Q: What does DFT-HSE06 give for In5GaAl2O12 (space group P1, triclinic) (+2% biaxial strain in the (100) plane)?
A: The computed Eg (direct) is 3.473 eV.

When MgTiO3 (R-3) is measured, the bulk modulus is 161 GPa (single crystal, high-pressure single-crystal X-ray diffraction).
Q: What does DFT-PBEsol give for MgTiO3 (space group C2/m)?
A: The bulk modulus is 119 GPa.

Task: estimate the DFT-PBEsol result for FrMgI3 (space group P6_3/mmc, hexagonal).
Answer: average electron effective mass 0.44 m0

Task: estimate the DFT-r2SCAN result for TaTi2Ru (space group P4/mmm, tetragonal).
Answer: basal-plane resistivity scaling figure of merit (ρ0λ) 6.778 10⁻¹⁶ Ω m² and product of resistivity and electron mean free path along the c direction 21.08 10⁻¹⁶ Ω m²

Q: What does PET-OMat-S (machine-learned potential) give for Mg4Zn4S7Se (space group P3m1)?
A: The Hill-averaged shear modulus GH is 22.92 GPa, the VRH Young's modulus is 60.88 GPa, the C11 is 92.31 GPa, the C12 is 45.08 GPa, the C13 is 37.41 GPa and the C33 is 106.5 GPa.

Q: What does DFT (LDA) give for KRbAg2O4 (space group Amm2)?
A: The volume per atom is 18 Å3/atom.

Task: estimate the BEEF-vdW result for Ru3Al5 (space group Amm2, orthorhombic).
Answer: volume per atom 14 Å3/atom

Task: estimate the TASK result for In3AlP3As (space group Cm, monoclinic).
Answer: computed Eg (direct) 2.161 eV

Task: estimate the DFT-HSE06 result for Cs2HgF5 (space group P4/mmm, tetragonal).
Answer: volume per atom 24 Å3/atom

Task: estimate the DFT-r2SCAN result for Sr2AgIn3 (space group Cm).
Answer: electron-phonon coupling parameter 0.419 and mean free path le of conduction electrons at 300 K 6.675 nm

Task: estimate the DFT (LDA) result for Co4Pt (space group Immm) (on the lattice of Co4Ni).
Answer: DOS near EF (about ±0.2 eV) 1.155 states/eV per atom, spin polarisation of the electronic states near the Fermi level -42.66 % and maximum atom-resolved spin moment 1.556 Bohr magnetons

Q: What does DFT-PBEsol give for molybdenum diphosphide (MoP2) (space group C2/m, monoclinic) (-3% biaxial strain in the (001) plane)?
A: The lowest zone-center optical phonon frequency (negative if imaginary) is 193.4 cm-1.

Task: estimate the DFT-HSE06 result for Mg2ZrIn (space group P4/mmm, tetragonal) (remark: without LO-TO splitting).
Answer: ω_max(Γ) 272 cm-1

Task: estimate the DFT-PBEsol result for La5AgS8 (space group I-4, tetragonal).
Answer: average high-frequency dielectric constant 8.890, zero-frequency electronic refractive index (directional average) 2.982 and ne − no -0.042

Task: estimate the DFT-PBEsol result for MgHfN2 (space group R-3m, rhombohedral).
Answer: volume per atom 11 Å3/atom

Task: estimate the DFT-r2SCAN result for Ca2VAsO7 (space group Cm, monoclinic) (-0.5% uniaxial strain along [100]).
Answer: cell length a 7.124 angstrom, b 9.298 angstrom, lattice parameter c 4.936 angstrom, crystal density 3.303 g/cc, mean nearest-neighbour (NN) spacing 1.802 angstrom and shortest V nearest-neighbour distance 1.687 angstrom